Simulation summary

| crystal | space group | case | measured | functional | remark | mean atomic volume [Å^3/atom] |
|---|---|---|---|---|---|---|
| ilmenite-type SnMnO$_3$ | - | - | volume 12.02 Å³/atom (diffraction) | PBEsol | not the ground state | 12.0 |
| NbTaN$_2$ (niobium tantalum nitride) | Imm2 | - | - | r2SCAN | - | 10.8 |
| HfNbC2 | P4/mmm | -0.8% biaxial strain in the (100) plane | - | PET-MAD-S 1.6 (machine-learned potential) | - | 11.6 |
| simple cubic elemental tin | - | - | Sn (I41/amd): volume 27.05 Å³/atom (diffraction) | MS2 | - | 27.6 |
| TaNbCo6 | P4/mmm | - | - | PET-OMat-S (machine-learned potential) | - | 12.1 |
| delta′-niobium(III) nitride | P6$_3$/mmc | - | volume 10.55 Å³/atom (diffraction) | vdW-DF2 | - | 11.5 |
| rock-salt ScS | Fm-3m | - | volume 17.23 Å³/atom (diffraction) | PBEsol | - | 17.1 |
| Zr2V2WMo | C2/m | - | - | PBE | - | 17.5 |
| zinc blende indium monophosphide | F$\bar{4}$3m | (001) plane strained biaxially by +1.2% | unstrained InP (F-43m): volume 25.03 Å³/atom (diffraction) | GFN1-xTB (tight binding) | - | 26.9 |
| B1 rubidium fluoride | - | - | volume 22.43 Å³/atom (diffraction) | LDA | - | 20.4 |
| γ-gallium monoselenide | - | - | GaSe (P63/mmc): volume 24.13 Å³/atom (diffraction) | PBE+D3(BJ) | - | 24.5 |
| rutile TiO2 | P42/mnm | at 6 GPa | TiO2 (P42/mnm) at ambient pressure: volume 10.40 Å³/atom (diffraction) | SCAN | - | 10.2 |
| Hf$_2$ZrGeO$_8$ | P$\bar{4}$m2 | under 1.5 GPa pressure | - | PBE | - | 11.1 |
| anatase-type SnO2 | I41/amd | - | SnO2 (P42/mnm): volume 11.92 Å³/atom (diffraction) | rigid-ion Morse (force field) | - | 13.2 |
| Hf4TiN5 | I4/mmm | - | - | PET-MAD-S 1.6 (machine-learned potential) | - | 11.3 |
| intermetallic Ru$_2$PtNi | P$\bar{6}$m2 | - | - | PBEsol | - | 13.2 |